Simulation summary

GGA-PBEsol gives wurtzite AlSb [P63mc] (-0.75% biaxial strain in the (0001) plane) (remark: without LO-TO splitting) a top optical phonon of 322 cm⁻¹. When unstrained AlSb (F-43m) is measured, the highest zone-centre phonon is 319 cm⁻¹ (infrared reststrahlen reflectivity). PET-OMAD-S+D3(BJ) (machine-learned potential) gives MgCdHg2Se4 [P3m1] (remark: without LO-TO splitting) a top optical phonon of 291 cm⁻¹. MACE-MPA-0 (machine-learned potential) predicts that Cu<sub>2</sub>NiO<sub>4</sub>Si [P2/m] (-0.8% uniaxial strain along [001]) (remark: without LO-TO splitting) has a top optical phonon of 731 cm⁻¹. GGA-PBEsol predicts that Co3CuAl2 [P4mm] (+1.5% biaxial strain in the (001) plane) (remark: without LO-TO splitting) has a top optical phonon of 346 cm⁻¹. GGA-PBEsol predicts that Mg<sub>3</sub>Rh<sub>4</sub>Ti [P4/mmm] (remark: without LO-TO splitting) has a top optical phonon of 347 cm⁻¹. GGA-PBEsol predicts that Mg6SSe2Te3 [Pm] (remark: without LO-TO splitting) has a top optical phonon of 328 cm⁻¹. r²SCAN gives Sr2PbO4-type dicadmium stannate (remark: without LO-TO splitting) a top optical phonon of 611 cm⁻¹. r²SCAN predicts that CsIr<sub>3</sub>Rb<sub>2</sub>Se<sub>6</sub> [Cm] (on the lattice of CsRb2Ir3S6) (remark: without LO-TO splitting) has a top optical phonon of 257 cm⁻¹. r²SCAN gives AuCa<sub>2</sub>Ga<sub>3</sub> [Cm] (-2.4% uniaxial strain along [001], other dimensions held) (remark: without LO-TO splitting) a top optical phonon of 226 cm⁻¹. HSE12s predicts that Pd3CuGa2 [P4/mmm] (remark: without LO-TO splitting) has a top optical phonon of 200 cm⁻¹. GGA-PBEsol gives caesium iodide [P6<sub>3</sub>/mmc] (remark: without LO-TO splitting) a top optical phonon of 68 cm⁻¹. In experiments on CsI (Pm-3m), the highest zone-centre phonon is 63.7 cm⁻¹ (give or take 1.7). optB88-vdW gives Au<sub>2</sub>HfRh [P4/mmm] (remark: without LO-TO splitting) a top optical phonon of 175 cm⁻¹. GGA-PBEsol gives AgCsMgO<sub>2</sub> [Cmme] (remark: without LO-TO splitting) a top optical phonon of 541 cm⁻¹. r²SCAN gives BiInO<sub>4</sub> [Cmmm] (+1.5% biaxial strain in the (001) plane, other dimensions held) (remark: without LO-TO splitting) a top optical phonon of 645 cm⁻¹. r²SCAN gives Cu<sub>3</sub>In [Pm-3m] (on the lattice of Ag3In) (remark: without LO-TO splitting) a top optical phonon of 89 cm⁻¹. PET-MAD-S 1.6 (machine-learned potential) gives AgLaTe [P4/nmm] (remark: without LO-TO splitting) a top optical phonon of 134 cm⁻¹.